| crystal | symmetry | case | theory | remark | result | experiment |
|---|---|---|---|---|---|---|
| w-BN | P6_3mc | - | PBE | - | calculated smallest direct gap 8.255 eV | BN (hexagonal (h-BN), P63/mmc): smallest direct gap = 6.45 eV (film, doped, 300 K, photocurrent excitation spectroscopy) |
| zircon-type ScPO4 | - | ε_[110] = +1.5%, uniaxial | PBEsol | - | static permittivity 11.4 | - |
| ordered Sn0.5Si1.5GeC | Pm | - | r²SCAN | - | energy of formation 0.25 eV/atom | - |
| K2AuAs | Cmcm | (001) biaxial strain, ε = -1% | GLLB-SC | doubtful | hole mass (harmonic mean over directions) 1.970 m_e | - |
| WSeTe | P-6m2 | - | PET-MAD-S 1.6+D3(BJ) (machine-learned potential) | - | bulk modulus 39 GPa | - |
| Na3As | P6_3/mmc | - | LDA | - | volume 23.4 Å³/atom | volume = 25.17 Å³/atom (diffraction) |
| Li3Ag3Sn2 | Pmm2 | (001) biaxial strain, ε = +2% | r²SCAN | - | calculated band gap 0.00 eV | - |
| CsCl-type RuSi | Pm-3m | - | PET-OMat-S (machine-learned potential) | - | energy of formation -0.62 eV/atom | RuSi (phase not stated): formation enthalpy = -84.5 kJ/mol (298 K) |
| ZrRuN | Pmn2_1 | - | r²SCAN | doubtful: it includes the strain energy of another functional's geometry | energy of formation -0.68 eV/atom | - |
| SrMn2As2 | P-3m1 | AFM, alternating (11-20) planes | PBEsol | - | volume 21.4 Å³/atom | - |
| alpha-Ti | P6_3/mmc | (0001) biaxial strain, ε = +1.6% | LDA | without LO-TO splitting | top optical phonon 224 cm-1 | - |
| SiO2 | Pna2_1 | ε_[001] = +1.6%, uniaxial | BKS (force field) | doubtful: this method may have relaxed the cell to another structure than the given one; without LO-TO splitting | top optical phonon 1256 cm-1 | unstrained SiO2 (P42/mnm): highest zone-centre phonon = 966.2 cm⁻¹ (Raman) |
| TiSiC2 | R3m | - | PBE | - | hole mass (harmonic mean over directions) 1.411 m_e | - |
| Sn3Se2Te | Immm | - | LDA | doubtful: it includes the strain energy of another functional's geometry | energy of formation -0.36 eV/atom | - |
| Ti2OTeCl2 | Pmm2 | - | PBE | - | calculated band gap 0.00 eV | - |
| Bi3AsSeTe5 | Cm | - | GFN1-xTB (tight binding) | - | volume 27.9 Å³/atom | - |
| 2H-CuAlO2 | P63/mmc | - | HSE06 | - | calculated band gap 3.52 eV | - |
| In3AlGa2P6 | P31m | - | PET-OMat-S (machine-learned potential) | - | elastic constant C44 32.21 GPa; Poisson's ratio (Hill average) 0.263; Vickers hardness (empirical estimate) 5.673 GPa; longitudinal speed of sound in a polycrystal 5.346 km/s; transverse speed of sound in a polycrystal 3.032 km/s; elastic Debye temperature 350.0 K | - |
| Cs2AgTiF6 | Fm-3m | - | SevenNet-l3i5 (machine-learned potential) | - | volume 22.6 Å³/atom | - |
| InAlO3 | I4/mcm | - | PBE | - | mean electron mass 0.21 m_e | - |
| ordered GaSe0.5S0.5 | P3m1 | uniaxial [11-20] strain of +2%, laterally clamped | PET-OMat-S+D3(BJ) (machine-learned potential) | - | energy relative to the unstrained cell 2.804 meV/atom; uniaxial stress, positive in tension 1.914 GPa | - |
| MoReSe4 | - | 2D sheet, constrained to the MoReS4 lattice | PBEsol | - | mean distance to the nearest neighbour 2.493 Å; height between the outermost atoms 3.675 Å; mean distance from the Se site to its 3 nearest neighbours 2.510 Å | - |
| SnCuO2 | P4mm | - | vdW-DF-C09 | doubtful: it relaxed to a cell whose proportions differ from the given one's by over 8% | density of states within about 0.2 eV of the Fermi level 0.460 states/eV per atom; mean Fermi velocity 3.347 10⁵ m/s | - |
| GaBNSb | R3m | - | rev-vdW-DF2 | - | volume 15.4 Å³/atom | - |